A (1 0 0) slab of anatase-type tin(IV) oxide (6.0 Å thick film) was studied in HSE06@PBE, where its calculated smallest direct gap equals 3.043 eV. In the lab, bulk SnO2 (P42/mnm) shows a band gap of 3.6 eV (0 K).
A (1 0 0) slab of tetragonal calcium metatantalate (CaTa2O6) [P42/mnm, no. 136] (7.4 Å thick film) was studied in PBE, where its calculated smallest direct gap equals 3.179 eV.
Within PBEsol+D3, a (0 0 1) slab of tetragonal lithium aluminium oxide (LiAlO2) [P41212, no. 92] (7.8 Å thick film) is found to have a calculated smallest direct gap of 3.776 eV.
MgO [Fm-3m] was studied in PBE0@PBE, where its calculated smallest direct gap equals 7.315 eV. Experimentally, it has a band gap of 7.7 eV (direct, optical).
A (11-20) slab of wurtzite gallium monophosphide (7.8 Å thick film) was studied in HSE06@PBE, where its calculated smallest direct gap equals 2.654 eV. Experimentally, GaP (wurtzite, P63mc) has a band gap of 2.13 eV (nanostructure, 4 K).
A (0 1 0) slab of monoclinic BeZnSTe [Cm, no. 8] (5.8 Å thick film) was studied in HSE06@PBE, where its calculated smallest direct gap equals 2.645 eV.
A (1 1 0) slab of cubic aluminum monophosphide (11.6 Å thick film) was studied in HSE06, where its calculated smallest direct gap equals 2.413 eV. As measured, bulk AlP (F-43m) has a smallest direct gap of 3.62 eV (experimental value from Madelung's handbook).
Within HSE06, a (1 1 0) slab of zinc-blende SnGe (film thickness: 10.8 Å, termination: H) is found to have a calculated smallest direct gap of 1.294 eV.
Within HSE06@PBE, a (0 0 1) slab of galena (lead monosulfide) [Fm-3m, no. 225] (5.9 Å thick film) is found to have a calculated smallest direct gap of 2.105 eV. Experiment gives bulk PbS (rocksalt, Fm-3m) a smallest direct gap of 0.41 eV (300 K).
A sheet of InTaS2Se2 [Pm] (2 layers) was studied in HSE06, where its calculated smallest direct gap equals 0.632 eV.
A (1 0 0) slab of tetragonal LaAlTe3 [I-4m2, no. 119] (8.8 Å thick film) was studied in PBE+D3(BJ), where its calculated smallest direct gap equals 0.419 eV.
Within PBEsol, a (0 0 1) slab of cotunnite-type plumbous fluoride (7.6 Å thick film) is found to have a calculated smallest direct gap of 4.508 eV. When bulk PbF2 (CaF2 type, Fm-3m) is measured, the band gap is 5.0 eV (approximate).
Within PBEsol, a (0 0 1) slab of orthorhombic strontium difluoride (SrF2) [Pnma, no. 62] (7.4 Å thick film) is found to have a calculated smallest direct gap of 6.409 eV.
Within HSE06@PBE, the (100) surface of IrSbTe [Pca21] (9.6 Å film) (remark: doubtful: the step to a band edge, which was taken from another method's bands, may not hold here) is found to have a calculated smallest direct gap of 0.726 eV.
A (1 1 0) slab of 3C-carborundum [F-43m, no. 216] (film thickness: 9.2 Å, termination: H) was studied in PBE0@PBE, where its calculated smallest direct gap equals 3.629 eV. In experiments on bulk SiC (3C, F-43m), the smallest direct gap is 6.0 eV (298 K).
The (110) surface of ThCl4 [I41/amd] (17.9 Å film) was studied in HSE03, where its calculated smallest direct gap equals 5.038 eV.
Within PBE, a (11-20) slab of alpha-lithium metagallate (7.3 Å thick film) is found to have a calculated smallest direct gap of 2.530 eV. In experiments on bulk LiGaO2 (orthorhombic, Pna21), the band gap is 5.6 eV.
Within PBEsol, a (11-20) slab of trigonal Sn2GeSi [P3m1, no. 156] (film thickness: 4.3 Å, termination: H) is found to have a calculated smallest direct gap of 2.665 eV.
Within LDA, a (11-20) surface slab of InGaAlAs3 (thickness: approx. 8 Å, indexing: ordered cell) is found to have a calculated smallest direct gap of 1.265 eV.
Within LDA, monoclinic SnGeSb4Se4Te4 [Cm, no. 8] (remark: doubtful: the gap is so narrow that the bands may be crossed or inverted) is found to have a calculated smallest direct gap of 0.048 eV.
Within GLLB-SC, a (1 0 0) slab of tetragonal BiCuSeO [P4/nmm, no. 129] (7.7 Å thick film) is found to have a calculated smallest direct gap of 1.584 eV.
Within HSE06@PBE, the (100) surface of InAl2P3 [Imm2] (5.9 Å film) is found to have a calculated smallest direct gap of 1.488 eV.
A (1 1 0) slab of orthorhombic GeSiO4 [C2221, no. 20] (10.2 Å thick film) was studied in optB88-vdW, where its calculated smallest direct gap equals 3.961 eV.
A (10-10) slab of aluminium nitride (AlN) (10.8 Å thick film) was studied in HSE06@PBE, where its calculated smallest direct gap equals 4.026 eV. As measured, bulk AlN (adamantine, P63mc) has a band gap of 6.2 eV (300 K).